Tb2FeSi2 (C2/m): theory against experiment

Volume. Calculations give 19.35 Å³/atom with r2SCAN+rVV10, 19.55 Å³/atom with r²SCAN and 19.12 Å³/atom with PBE. Experiment gives 19.24 Å³/atom (diffraction).